Calculated properties

| compound | symmetry | case | method | remark | result | measured |
|---|---|---|---|---|---|---|
| Mn3Fe3SnGe | P-6m2 | at 5 GPa | LDA | - | total magnetic moment per atom 1.2 μB per atom | - |
| Y4AsO4Cl | P2/m | - | PW91 | - | calculated E_gap 1.0 eV | - |
| tetragonal barium metatitanate | - | -3% uniaxial strain along [001], other dimensions held | HSE06 | - | calculated E_gap 3.2 eV | unstrained BaTiO3 (tetragonal, P4mm): band gap = 3.3 eV |
| CoPd5Br2 | - | two-dimensional structure | PBE | - | total magnetic moment per atom 0.5 μB per atom | - |
| barium metaantimonate | P-31m | +1.2% biaxial strain in the (0001) plane | PBE | - | lowest optical phonon frequency at Γ (imaginary shown as negative) 84.30 1/cm | - |
| GeBi2Te4 | R-3m | - | rev-vdW-DF2 | - | N(E) within ~0.2 eV of E_F 0.269 states/eV per atom | - |
| 2H-stannic sulfide | - | at 6 GPa | HSE06 | - | calculated E_gap 1.4 eV | SnS2 (P-3m1) at ambient pressure: band gap = 2.14 eV (300 K, optical absorption) |
| alpha-hafnium metal | - | - | MACE-MPA-0 (machine-learned potential) | - | mean atomic volume 22 Å³/atom | volume = 22.35 Å³/atom (diffraction) |
| FeNbO4 | Cmmm | - | PBEsol | not the ground state | maximum site-projected spin moment 3.888 Bohr magnetons | - |
| ordered CdS0.5Se0.5 | P3m1 | +1.5% uniaxial strain along [0001] | MACE-MPA-0+D3(BJ) (machine-learned potential) | - | lowest optical phonon frequency at Γ (imaginary shown as negative) 33.85 1/cm | - |
| Pt3Cd3Al2 | Pmm2 | - | MACE-MPA-0 (machine-learned potential) | - | ΔH_f -0.4 eV per atom | - |
| Hf2Zr3VN6 | P3m1 | - | PET-OMAD-S (machine-learned potential) | - | mean atomic volume 11 Å³/atom | - |